Simulation summary

crystal & symmetry & case & method & remark & result & measured \\
\hline
KCuZrS3 & Cmcm, orthorhombic & - & DD-r2SCANH with spin-orbit coupling & - & calculated energy band gap 1.68 eV & band gap 1.4 eV (powder, diffuse reflectance) \\
CaV4O6 & P2_1/m, monoclinic & - & r2SCAN+U & - & magnetic moment 0.00 μ_B/atom & - \\
Nd5As2O10Cl & C2/m & - & r2SCAN+rVV10 & - & electron density-of-states effective mass 0.79 mₑ; density of states effective mass of holes m_dh 6.14 mₑ; smallest splitting between the lowest and next conduction bands near the conduction band minimum 0.30 eV; m*_e along the lightest axis 0.72 mₑ; maximum directional electron effective mass 0.94 mₑ; energy of the lowest opposite-spin conduction state above the conduction band minimum 0.00 eV & - \\
TlTaO4 & P2/c, monoclinic & - & r²SCAN & - & average volume per atom 12.8 Å^3/atom & - \\
SiSe & Cmc2_1, orthorhombic & - & HSE06+D3 & - & heat of formation -0.33 eV atom⁻¹ & - \\
Mg15Hf48InN16 & Fmm2, orthorhombic & - & r²SCAN & - & B_0 125 GPa & - \\
FeCo6Ga3 & R3m & - & r²SCAN & - & heat of formation -0.17 eV atom⁻¹ & - \\
B2 LiPd & - & - & r²SCAN & - & B_0 82 GPa & - \\
Rb3OF & C2/c & - & HSE & - & calculated smallest valence-to-conduction band separation at the same k-point 1.53 eV & - \\
CdIn2F4 & I4/mmm, tetragonal & - & HSE & - & calculated smallest valence-to-conduction band separation at the same k-point 1.98 eV & - \\
CrICl2 & C2/m, monoclinic & - & rev-vdW-DF2 & the magnetic order is undecided & magnetic moment 0.75 μ_B/atom & - \\
Ti2GaSb3 & P-4m2, tetragonal & - & r²SCAN & - & B_0 98 GPa & - \\
Ga2GeSe(110) slab & I-42d, tetragonal & - & RPBE & relaxed again to a volume 10% larger than its try's & RPBE adsorption energy of H 0.31 eV & - \\
La3Zn11(100) slab & Immm, orthorhombic & - & r2SCAN+rVV10 & - & surface formation energy 1.26 J/m2 & - \\
Y2O2Se & P-3m1 & - & HSE & - & magnetic moment 0.00 μ_B/atom & - \\
Zn2SiO4 & I-42d & B on Si's site & r2SCAN, against HSE06's band edges & - & acceptor level position above E_v 1.89 eV; ionization energy of the deepest defect level, measured from the nearer band edge 1.89 eV & - \\
Ca3Ni4B4N3 & I4/mmm, tetragonal & - & r²SCAN & - & mass per unit volume 4.69 g/cc; formation energy ΔE_cp relative to the most competing phases 16 meV/atom; crystal binding energy relative to isolated atoms 5.45 eV atom⁻¹; DOS(E_F) 0.33 per eV per atom & - \\
BiScO4 & P2/c, monoclinic & - & HSE06 with spin-orbit coupling & - & HSE06 direct–fundamental gap difference including SOC 0.03 eV; SOC-induced band gap narrowing (HSE06) -0.04 eV & - \\
Pb5TeO8(100) slab & P2_1/c, monoclinic & - & r²SCAN & on (100), nearest to O & energy barrier for H2 dissociation from the molecularly adsorbed state (r²SCAN) 0.41 eV; r2SCAN H2(g) dissociative chemisorption barrier 0.323 eV; E_TS(H2 dissociation, r²SCAN) 0.32 eV & - \\
zircon ThGeO4 & - & - & HSE & - & average volume per atom 14.3 Å^3/atom & volume 14.24 Å³/atom (diffraction) \\
WSe7F48 & R-3 & - & HSE06+D3 & - & heat of formation -1.83 eV atom⁻¹ & - \\
SbAsO4 & P2_1/m, monoclinic & - & r2SCAN+rVV10 & - & shear elastic modulus 22 GPa; Young modulus 55 GPa & - \\
K2Pt2Sn & Immm, orthorhombic & - & r2SCAN+rVV10 & - & average volume per atom 26.1 Å^3/atom & - \\
Cu4Zn3Ga2(0001) slab & R-3m, rhombohedral & - & r²SCAN & - & surface formation energy 1.19 J/m2 & - \\
RuO2 & P42/mnm & - & r²SCAN & - & heat of formation -1.19 eV atom⁻¹ & formation enthalpy -72 kcal/mol (298 K) \\
Rh36IrSn23 & R3, rhombohedral & - & r²SCAN & the magnetic order is undecided & maximum local magnetic moment 0.71 μ_B; magnetic polarization J 0.02 T; absolute DOS spin polarization at E_F 18 %; E(lowest non-FM order) − E(FM) 1 meV per magnetic atom & - \\
LaYBi & I4/mmm, tetragonal & - & r²SCAN & - & heat of formation -0.85 eV atom⁻¹ & - \\
Ag3AsSe4 & I-42m, tetragonal & - & r²SCAN & - & mass per unit volume 5.67 g/cc; formation energy ΔE_cp relative to the most competing phases 35 meV/atom; crystal binding energy relative to isolated atoms 2.80 eV atom⁻¹ & - \\
Mg3VO4 & P2/c & (121) surface & r2SCAN+U & - & H adsorption energy at an anion site 1.62 eV & - \\
CeNiCuGe2 & P4/nmm, tetragonal & - & r²SCAN & - & mass per unit volume 8.01 g/cc; formation energy ΔE_cp relative to the most competing phases -15 meV/atom; crystal binding energy relative to isolated atoms 4.71 eV atom⁻¹; DOS(E_F) 0.63 per eV per atom & - \\
AgAuO2(111) slab & P2_1/c, monoclinic & - & r²SCAN & - & ionization potential 5.94 eV & - \\
Ti5TaC3 & C2/m, monoclinic & - & r²SCAN & - & B_0 207 GPa & - \\